ordered Cd$_{0.6}$Hg$_{0.4}$S in R3m
functional: DSH
calculated minimum direct energy gap: 1.407 eV

Ag2Zn4AlSi in P-6m2
functional: r²SCAN+SOC
E$_{form}$: 0.23 eV/atom

Mg$_{3}$OSi in Pm-3m
functional: MACE-MPA-0 (machine-learned potential)
remark: without LO-TO splitting
maximum zone-center phonon frequency (no LO-TO splitting): 375 1/cm

Cd$_{2}$HgIn$_{3}$S$_{3}$Sb$_{3}$ in Cm
functional: PET-OMAD-S+D3(BJ) (machine-learned potential)
bulk modulus B: 49 GPa

CoSn2 in Fm-3m
functional: r2SCAN
lowest zone-center optical phonon frequency (negative if imaginary): 147.5 1/cm

beta-tungsten monoboride in Cmcm, uniaxial strain ∥ [010]: +2.4%
functional: optB88-vdW
remark: without LO-TO splitting
maximum zone-center phonon frequency (no LO-TO splitting): 657 1/cm

CdMgSb$_{4}$Sn$_{2}$ in I-4
functional: LDA
volume: 33.4 Å^3/atom

strontium peroxide in Cmcm, uniaxial strain ∥ [100]: -3%
functional: PBEsol
lowest zone-center optical phonon frequency (negative if imaginary): 95.24 1/cm
orientationally averaged electronic relative permittivity ε$_{r}$,∞: 2.876
n$_{avg}$ (long-wavelength limit, mean over directions): 1.696

Zr6CSb in R-3, on the lattice of Ti6CSb
functional: r2SCAN
resistivity ρ at 300 K: 79.1 micro-ohm cm

HfNiSi in I4/mmm
functional: r2SCAN
phonon contribution to the basal-plane electrical resistivity at 300 K: 28.41 micro-ohm cm
ρ$_{c}$ (phonon-limited, 300 K): 11.58 micro-ohm cm
average distance an electron travels between collisions at 300 K: 7.269 nm

AgCs$_{2}$Sb in Cmcm
functional: HSE06
calculated electronic band gap: 1.75 eV

HfPt2S3Se3 in P3m1
functional: HSE06+D3(BJ)
volume: 19.5 Å^3/atom

tungsten trioxide in P-42$_{1}$m, -2.25% isotropic strain within the (100) plane
functional: HSE06
remark: doubtful: two programs disagree under PBEsol
calculated electronic band gap: 2.64 eV
experiment: unstrained WO3 (monoclinic, P21/c): band gap = 2.8 eV

Al$_{2}$BInN$_{4}$ in P-42m
functional: r2SCAN
cell length a: 4.381 Å
cell length c: 4.273 Å
ρ: 4.771 g/cm³
average nearest-neighbor distance ⟨d$_{NN}$⟩: 1.778 Å
shortest B–X distance (X in the first shell): 1.663 Å
maximum distance from B to its first-shell neighbors: 1.663 Å

Hg$_{3}$MgTe$_{5}$Zn in R3m, 4.5 GPa
functional: HSE06
calculated electronic band gap: 0.83 eV

beta-beryllium nitride, (0001) biaxial strain, ε$_{∥}$ = +2.4%, ε$_{⊥}$ = 0
functional: RS-DDH
calculated minimum direct energy gap: 6.512 eV
experiment: Be3N2 (Ia-3): band gap = 3.8 eV (film, ellipsometry)

Ba$_{2}$Br$_{6}$InK in R3
functional: rMS-RPBEl
calculated minimum direct energy gap: 4.249 eV

monoclinic Ag2Ga2SeSTe2 in C2, No. 5, +0.5% equibiaxial strain in (001)
functional: evGW0@r²SCAN
calculated electronic band gap: 1.42 eV

Ge$_{4}$SSe$_{2}$Te in C2/m
functional: HISS
remark: doubtful
CBM effective mass: 0.12 m₀

Pb3SnSe3Te in R3m
functional: MACE-MPA-0 (machine-learned potential)
remark: without LO-TO splitting
maximum zone-center phonon frequency (no LO-TO splitting): 166 1/cm

Al$_{2}$BGaP$_{4}$ in Pmm2, 3 GPa
functional: PBEsol
volume: 17.4 Å^3/atom

As$_{3}$Cs$_{2}$Mg$_{4}$Na$_{2}$Sb in I4mm, -3.6% isotropic strain within the (001) plane
functional: PBEsol
remark: without LO-TO splitting
maximum zone-center phonon frequency (no LO-TO splitting): 353 1/cm

BiLaNa$_{2}$S$_{3}$Se in Pm
functional: r2SCAN
remark: doubtful
CBM effective mass: 0.41 m₀

AgAl$_{10}$Cu in C2/m
functional: optPBE-vdW
calculated electronic band gap: 0.00 eV

Cs$_{3}$I$_{5}$In$_{2}$ in C2/m
functional: HSE06
calculated electronic band gap: 3.18 eV

HgMg$_{3}$Mn$_{2}$Te$_{6}$ in P3m1
functional: MACE-MPA-0 (machine-learned potential)
remark: not the ground state
lowest zone-center optical phonon frequency (negative if imaginary): 18.71 1/cm

CdMg$_{2}$Te$_{4}$Zn in Cm, uniaxial strain ∥ [010]: -1.5%
functional: AM05
calculated electronic band gap: 1.36 eV

beta-gallium selenide in P6$_{3}$/mmc, uniaxial strain ∥ [1-100]: +1.5%, transverse dimensions constant
functional: PET-OMat-S+D3(BJ) (machine-learned potential)
remark: without LO-TO splitting
maximum zone-center phonon frequency (no LO-TO splitting): 296 1/cm
experiment: unstrained GaSe (hexagonal layered (beta), P63/mmc): highest zone-centre phonon = 306.4 cm⁻¹ (single crystal, Raman scattering)

AlC$_{2}$Hf$_{4}$Ru in P-6m2
functional: PET-OMat-S (machine-learned potential)
G$_{VRH}$: 83.34 GPa
Young's modulus (Voigt–Reuss–Hill average): 211.4 GPa
C$_{11}$: 269.1 GPa
C$_{12}$: 88.58 GPa
C$_{13}$: 87.99 GPa
C$_{33}$: 303.9 GPa

CN$_{4}$Si$_{2}$ in Aea2, +0.75% [001]/[100] shear strain
functional: PBEsol
lowest zone-center optical phonon frequency (negative if imaginary): 94.63 1/cm
orientationally averaged electronic relative permittivity ε$_{r}$,∞: 3.568
n$_{avg}$ (long-wavelength limit, mean over directions): 1.889

CuIn$_{3}$Pd$_{4}$ in P4/mmm
functional: PBEsol
density of states N(E) averaged over approximately E$_{F}$ ± 0.2 eV: 0.355 states/eV per atom

Ga2AlSbTe3 in Cm
functional: HSE06
CBM effective mass: 0.21 m₀